Ga3AlAs4 (R3m) (+2% uniaxial strain along [1-100], other dimensions held) was studied in PBEsol, where its E(ε) − E(0) equals 3.686 meV per atom and its stress along the uniaxial loading direction (positive for tension) equals 2.562 GPa.

Within PBE+U, rubidium cobalt aluminum fluoride (RbCoAlF6) (#74) is found to have a total magnetic moment per atom of 0.00 μB per atom.

Within PBE, HfSiO4 (#5) is found to have a computed band gap of 4.57 eV. In experiments on HfSiO4 (amorphous), the band gap is 6.0 eV.

Pb2Ti4O9F2 (#12) was studied in PET-OMAD-S (machine-learned potential), where its volume per atom equals 12.3 Å³/atom.

NbSiC2 (#6) was studied in PBE, where its volume per atom equals 12.4 Å³/atom.

Within PBEsol, RuNiSi4 (P4/mmm) (+1.5% biaxial strain in the (110) plane) is found to have an electronic density of states near the Fermi level (within about 0.2 eV) of 0.352 states/eV per atom.

hafnium titanium molybdenum nitride (HfTi2MoN4) (#156) was studied in vdW-DF-cx, where its volume per atom equals 10.1 Å³/atom.

the Nb-Rh compound NbRh3 (#221) was studied in PBE, where its electronic density of states near the Fermi level (within about 0.2 eV) equals 0.591 states/eV per atom, its Fermi velocity averaged over the Fermi surface equals 5.094 10⁵ m/s, its Hill shear modulus equals 148.0 GPa, its E_Hill equals 371.4 GPa, its C11 equals 399.1 GPa and its C12 equals 179.4 GPa.

Within PBE+D4, Cd2SSe (P3m1) (at 1 GPa) is found to have a computed minimum direct band gap of 0.760 eV.

Within PBE, hafnium niobium nitride (HfNbN2) (#123) is found to have an electronic density of states near the Fermi level (within about 0.2 eV) of 0.453 states/eV per atom, a Hill shear modulus of 145.8 GPa, an E_Hill of 373.9 GPa, a C11 of 473.9 GPa, a C12 of 262.7 GPa and a C13 of 127.3 GPa.

A 2D sheet of SnGeRhVTe6 (under an in-plane biaxial strain of +1.2%) was studied in HSE06 (remark: doubtful), where its ionization energy equals 5.35 eV.

B2NP (#187) was studied in LDA, where its C44 equals 10.27 GPa and its Voigt-Reuss-Hill Poisson ratio ν_VRH equals 0.286.

GeSiO4 (Cmmm) (-0.75% uniaxial strain along [100]) was studied in PBE0@PBE, where its computed minimum direct band gap equals 5.848 eV.

Within PBE+rVV10L, Pb3ZrTi2O9 (Cm) (remark: doubtful) is found to have an electron effective mass of 0.81 m_e.

Within RPBE, cubic perovskite KNiF3 is found to have a total magnetic moment per atom of 0.00 μB per atom.

Within GW (G0W0@PBE), α-WO3 (#129) is found to have a computed minimum direct band gap of 1.090 eV. Experiment gives WO3 (P21/c) a smallest direct gap of 3.5 eV (direct optical gap, photoelectrochemical).

Within r²SCAN, CuInO2 (P63/mmc) is found to have a computed minimum direct band gap of 1.196 eV.

Within PBE, gallium aluminum phosphide (Ga2AlP3) (#156) is found to have a density of 3.442 g cm⁻³, a ⟨dNN⟩ of 2.382 Å, a cell parameter a of 3.893 Å, a c lattice constant of 9.533 Å and an average of the 4 shortest interatomic distances from the P site of 2.384 Å.

Within LAK, fcc Pd (pressurized to 20 GPa) is found to have an electronic density of states near the Fermi level (within about 0.2 eV) of 1.958 states/eV per atom, a Fermi velocity averaged over the Fermi surface of 2.947 10⁵ m/s, a free-carrier plasma energy averaged over all directions of 7.361 eV and a direction-averaged resistivity scaling figure of merit (ρ0λ) of 4.619 10⁻¹⁶ Ω m². Measurements on Pd (Fm-3m) at ambient pressure find a plasma energy of 5.5 eV.

InGa3P3Sb (Pmm2) was studied in PET-OMat-S (machine-learned potential), where its Debye temperature from elastic wave velocities equals 311.1 K.

Ga2AlBAs4 (#6) (+0.75% [100] uniaxial strain) was studied in PBE, where its electron effective mass equals 0.20 m_e.

iron selenide (FeSe) (#129) was studied in rev-vdW-DF2 (remark: doubtful), where its volume per atom equals 18.1 Å³/atom. Measurements on it find a volume of 19.68 Å³/atom (293 K, diffraction).

Within SCAN, cadmium tin sulfide (CdSnS2) (#99) (remark: doubtful) is found to have an electronic density of states near the Fermi level (within about 0.2 eV) of 0.071 states/eV per atom.

Within LDA, Zr2NCl (#187) (+1.2% isotropic strain within the (0001) plane) is found to have an electronic density of states near the Fermi level (within about 0.2 eV) of 0.405 states/eV per atom and a Fermi velocity averaged over the Fermi surface of 3.755 10⁵ m/s.